Calculated properties

At the DFT (PBEsol) level, sodium oxide (Na2O) in Fm-3m (-3% uniaxial strain parallel to [001]) shows a calculated minimum vertical band gap of 1.997 eV.
At the HSE06@PBE level, 3C-SiC in F-43m (+4.5% biaxial strain in the (110) plane) shows a calculated minimum vertical band gap of 5.015 eV. Experiment gives unstrained SiC (3C, F-43m) a smallest direct gap of 6.0 eV (298 K).
According to GW (G₀W₀@PBE), antifluorite sodium sulfide (at a pressure of 8 GPa) has a calculated minimum vertical band gap of 5.025 eV.
At the HSE06 hybrid DFT level, ordered InAs0.75Sb0.25 in I-42m shows a calculated minimum vertical band gap of 0.339 eV.
At the HSE06@PBE level, strontium nitride hydride (Sr2NH) in R-3m shows a calculated minimum vertical band gap of 2.961 eV.
According to GFN1-xTB (tight binding), wurtzite copper(I) iodide in P63mc has a calculated minimum vertical band gap of 2.696 eV. Experimentally, CuI (sphalerite, F-43m) has a band gap of 3.06 eV (298 K).
At the GW (G₀W₀@PBEsol) level, β-lithium antimonide (+1.6% strain along [110], no Poisson relaxation) shows a calculated minimum vertical band gap of 3.042 eV. Measurements on Li3Sb (Fm-3m) find a smallest direct gap of 3.1 eV (film, optical).
At the DFT (PBEsol) level, Zn2SeTe in P-4m2 (at 2 GPa) shows a calculated minimum vertical band gap of 0.996 eV. In the lab, ZnSe0.5Te0.5 (alloy, F-43m) at ambient pressure shows a band gap of 2.12 eV.
At the GW (G₀W₀@PBE) level, rock-salt PbSe in Fm-3m (-3% uniaxial strain along [001], other dimensions held) shows a calculated minimum vertical band gap of 0.452 eV. When unstrained PbSe (rocksalt, Fm-3m) is measured, the smallest direct gap is 0.29 eV (300 K, direct).
At the DFT (PBEsol) level, zinc-blende ZnS in F-43m (+1.5% uniaxial strain along [001]) shows a calculated minimum vertical band gap of 2.044 eV. As measured, unstrained ZnS (zinc-blende, F-43m) has a band gap of 3.67 eV (298 K, direct, optical absorption).
According to HSE06@PBE, CsCl-type potassium iodide has a calculated minimum vertical band gap of 4.597 eV. In the lab, KI (Fm-3m) shows a band gap of 6.34 eV.
At the HSE06@PBE level, wurtzite zinc oxide (biaxially strained by -1.6% in the (0001) plane) shows a calculated minimum vertical band gap of 2.567 eV. As measured, unstrained ZnO (wurtzite, P63mc) has a band gap of 3.4 eV (300 K).